Simulation summary

DFT (PBEsol) run on TiMoNiCo₅ (Pmm2, orthorhombic) finished: cell volume per atom = 11 Å3/atom
SevenNet-0 (machine-learned potential) run on Pd₃Cu₂In₂ (R3̄m, rhombohedral) finished: cell volume per atom = 16 Å3/atom
r2SCAN+D3(BJ) run on Zr5SSe9 (P3m1), at 1.5 GPa finished: cell volume per atom = 24 Å3/atom
vdW-DF-C09 run on Sn2GeTe6 (R-3) finished: cell volume per atom = 30 Å3/atom
DFT (PBEsol) run on V₃B₂ (P4/mbm, tetragonal), -0.8% biaxial strain parallel to (001) finished: cell volume per atom = 10 Å3/atom; vs experiment: unstrained V3B2 (P4/mbm): volume 10.02 Å³/atom (diffraction)
DFT (r2SCAN) run on TiRhCu₂ (I4/mmm, tetragonal), uniaxial strain ε = +3% along [100] finished: cell volume per atom = 13 Å3/atom
TPSS run on Rh finished: cell volume per atom = 14 Å3/atom; vs experiment: volume 13.75 Å³/atom (diffraction)
PET-OMat-S (machine-learned potential) run on CaFeBi₂O₆ (R3, rhombohedral) finished: cell volume per atom = 14 Å3/atom
rev-vdW-DF2 run on Nb₂S₉ (C2/c, monoclinic) finished: cell volume per atom = 22 Å3/atom
MACE-MPA-0 (machine-learned potential) run on Hf2InC MAX phase (P63/mmc), -3% uniaxial strain along [1-100] finished: cell volume per atom = 17 Å3/atom
DFT (r2SCAN) run on Nb3WPt8 (Immm) finished: cell volume per atom = 16 Å3/atom
MACE-MPA-0 (machine-learned potential) run on Nb₈Fe (Fmmm, orthorhombic), at 2 gigapascals finished: cell volume per atom = 17 Å3/atom
hybrid DFT (HSE06) run on ordered InP₀.₄As₀.₆ (I4̄m2, tetragonal), +0.8% biaxial strain parallel to (110) finished: cell volume per atom = 27 Å3/atom
DFT (PBEsol) run on Ba3SrTa2O9 (P63/m) finished: cell volume per atom = 16 Å3/atom; vs experiment: volume 16.35 Å³/atom (diffraction)
r2SCAN+D4 run on Ga₆TeSe₂S₃ (P3m1, trigonal) finished: cell volume per atom = 24 Å3/atom
HSE06+D3 run on ScSbSe3 (P21/m) finished: cell volume per atom = 27 Å3/atom
DFT (PBEsol) run on Mn₂Co₃Si (P3̄m1, trigonal) finished: cell volume per atom = 11 Å3/atom
non-SCC DFTB (tight binding) run on SiO₂ (I4₁/amd, tetragonal) finished: cell volume per atom = 8 Å3/atom; vs experiment: SiO2 (P3121): volume 12.58 Å³/atom (diffraction)
HSE03 run on Mn2CoGe (P4/mmm) (remark: doubtful: it relaxed to a cell whose proportions differ from the given one's by over 8%) finished: cell volume per atom = 15 Å3/atom
DFT (PBEsol) run on Sn6SiC (P3m1) finished: cell volume per atom = 28 Å3/atom
PET-OMAD-S+D3(BJ) (machine-learned potential) run on CS₂ (P4₂/mnm, tetragonal), at 0.5 gigapascals finished: cell volume per atom = 22 Å3/atom
DFT (r2SCAN) run on Ba2SrAl2SnO9 (P-3m1), +0.75% biaxial strain in the (0001) plane finished: cell volume per atom = 13 Å3/atom
DFT (r2SCAN) run on Fe₂Ga (P3̄m1, trigonal) finished: cell volume per atom = 12 Å3/atom
PET-OMAD-S (machine-learned potential) run on beta-ZrSi (Cmcm, orthorhombic) finished: cell volume per atom = 17 Å3/atom; vs experiment: volume 17.49 Å³/atom (diffraction)